TlIn3Sb4 (P3m1) / SevenNet-0 (machine-learned potential) / incompressibility 36 GPa
B1 BaTe / LDA / incompressibility 37 GPa; vs experiment: bulk modulus 29.4 GPa
CsPbSnBr5 (Fmmm) / MACE-MPA-0 (machine-learned potential) / incompressibility 10 GPa
Ti2GeO6 (C2) / PBE / incompressibility 13 GPa
Sn3PbO8 (Cmmm) / PBE / incompressibility 153 GPa
CdCu4S5 (R3m) / PET-OMAD-S (machine-learned potential) / incompressibility 83 GPa
ZnCd2Pd (Pmm2) / MACE-MPA-0 (machine-learned potential) / incompressibility 72 GPa
TiTaAl2 (Cmmm) / MACE-MPA-0 (machine-learned potential) / incompressibility 157 GPa
In3P2As (Imm2) / MACE-MPA-0 (machine-learned potential) / incompressibility 64 GPa
Ni5Pd (P-6m2) / EAM (force field) / incompressibility 150 GPa
cubic WO3 / PBE / incompressibility 234 GPa; vs experiment: WO3 (P21/c): bulk modulus 27 GPa
Li3K3PAs (R3m) / PET-MAD-S 1.6 (machine-learned potential) / incompressibility 19 GPa
HgZn2S2Te (P3m1) / PBEsol / incompressibility 58 GPa
Pd9Fe (P-6m2) / EAM (force field) / incompressibility 186 GPa
zinc-blende MgO, with the lattice vectors of ZnO / PBEsol+U / incompressibility 120 GPa; vs experiment: unstrained MgO (periclase, Fm-3m): bulk modulus 163 GPa (adiabatic)
YHF2 (P4/mmm) / PBE / incompressibility 58 GPa
MoVN2 (Pmm2) / PET-OMat-S (machine-learned potential) / incompressibility 356 GPa
Sn2PbSrO6 (Pmm2) / PBEsol / incompressibility 145 GPa
CaSrCs5P3 (I-4m2) / PET-OMat-S+D3(BJ) (machine-learned potential) / incompressibility 21 GPa
r-BN (R3m) / rVV10 / incompressibility 136 GPa; vs experiment: bulk modulus 33.4 GPa (rhombohedral, energy-dispersive XRD)
galena (PbS) (Fm-3m) / LDA / incompressibility 67 GPa; vs experiment: bulk modulus 52.9 GPa
Hg7S6Se (R3m) / Stillinger-Weber (force field) / incompressibility 66 GPa
YGaN2 (R3m) / PBEsol / incompressibility 129 GPa
MgGeN2 (I-42d) / PBEsol / incompressibility 157 GPa